Simulation summary

* triclinic C12H36Cl12O6S6Tc3 in #2, external pressure of 3 GPa: r²SCAN+rVV10+SOC highest spin magnetic moment among all atomic sites 2.410 Bohr magnetons, largest magnitude of the atomic orbital moment μ_L 0.031 Bohr magnetons
* delafossite copper(I) ferrite: r²SCAN highest spin magnetic moment among all atomic sites 4.102 Bohr magnetons [expt.: ordered moment 4.4 μB (delafosite, for Fe)]
* triclinic GaVSe4 (gallium vanadium selenide) in #2: HSE06 highest spin magnetic moment among all atomic sites 1.665 Bohr magnetons
* rhombohedral Zn2V3MnO8 (zinc vanadium manganese oxide) in #166, (0001) plane strained biaxially by -1.5%: HSE06 highest spin magnetic moment among all atomic sites 4.017 Bohr magnetons
* hexagonal neptunium(III) bromide in #176: HSE06+SOC highest spin magnetic moment among all atomic sites 3.634 Bohr magnetons, largest magnitude of the atomic orbital moment μ_L 5.539 Bohr magnetons
* TlAgMnSnI6 in R3: LDA highest spin magnetic moment among all atomic sites 4.420 Bohr magnetons
* monoclinic Cs2NiRhS4 (cesium nickel rhodium sulfide) in #13, [010] axis strained uniaxially by -3%: HSE12 highest spin magnetic moment among all atomic sites 1.404 Bohr magnetons
* Ca3MnN3 in Cmcm: PBEsol (remark: not the ground state) highest spin magnetic moment among all atomic sites 1.567 Bohr magnetons
* tetragonal intermetallic ErTi2Ga4 in #139, (001) plane strained biaxially by +1%: PBEsol highest spin magnetic moment among all atomic sites 2.535 Bohr magnetons
* Fe3N in P6322, spins parallel: HSE06 highest spin magnetic moment among all atomic sites 3.016 Bohr magnetons [expt.: Fe3N (P6322): ordered moment 2 μB (powder, for Fe, SQUID magnetometry)]
* CrAsS4, sheet: PBEsol highest spin magnetic moment among all atomic sites 1.957 Bohr magnetons
* monoclinic K2PuCl6 (potassium plutonium chloride) in #12: r²SCAN highest spin magnetic moment among all atomic sites 4.346 Bohr magnetons
* CrPt2In in P4/mmm, -1.2% biaxial strain in the (001) plane: WC highest spin magnetic moment among all atomic sites 3.710 Bohr magnetons
* cubic intermetallic Mn4Ir3PtSn4 in #215, tetrahedral spin order: r²SCAN highest spin magnetic moment among all atomic sites 3.997 Bohr magnetons, relative total energy (ferromagnetic start = 0) -82.29 meV per Mn atom
* orthorhombic Ba2CoCrO5 (barium cobalt chromium oxide) in #46: r²SCAN highest spin magnetic moment among all atomic sites 2.520 Bohr magnetons
* CeAg2In Heusler compound: r²SCAN highest spin magnetic moment among all atomic sites 0.607 Bohr magnetons [expt.: ordered moment 0.97 μB (L2_1 (Heusler), for Ce, neutron diffraction)]
* cubic Sr2UNiO6 (strontium uranium nickel oxide) in #225: HSE06 highest spin magnetic moment among all atomic sites 1.692 Bohr magnetons
* rhombohedral MnAl2TiO6 (manganese aluminum titanium oxide) in #146, (0001) plane strained biaxially by -1%: LC-ωPBE (remark: not the ground state) highest spin magnetic moment among all atomic sites 4.295 Bohr magnetons
* trigonal Rb2AgCrI6 (rubidium silver chromium iodide) in #164, magnetic moments reversed on every other (10-11) plane: HSE06 highest spin magnetic moment among all atomic sites 3.257 Bohr magnetons
* cubic K2NaUCl6 (potassium sodium uranium chloride) in #225: PBEsol highest spin magnetic moment among all atomic sites 2.610 Bohr magnetons
* rhombohedral nickel titanium trioxide in #155, (0001) plane strained biaxially by -4.5%: PBEsol (remark: not the ground state) highest spin magnetic moment among all atomic sites 1.463 Bohr magnetons, E(ε) − E(0) 40.60 meV atom⁻¹, average in-plane stress (tensile positive) -14.93 GPa [expt.: unstrained NiTiO3 (R-3): ordered moment 2.3 μB (for Ni, neutron diffraction)]
* triclinic CuZn2P2O8 in #2, (100) plane strained biaxially by -3.6%: HSE06 highest spin magnetic moment among all atomic sites 0.760 Bohr magnetons, E(ε) − E(0) 15.83 meV atom⁻¹, average in-plane stress (tensile positive) -6.231 GPa
* trigonal dicesium uranium hexachloride in #164: r²SCAN+SOC highest spin magnetic moment among all atomic sites 1.898 Bohr magnetons, largest magnitude of the atomic orbital moment μ_L 1.089 Bohr magnetons
* rhombohedral GeTiSe3 in #148, external pressure of 3 GPa: HSE06+D3(BJ) (remark: doubtful: a missing or small moment may come from starting with too little spin, or none) highest spin magnetic moment among all atomic sites 0.004 Bohr magnetons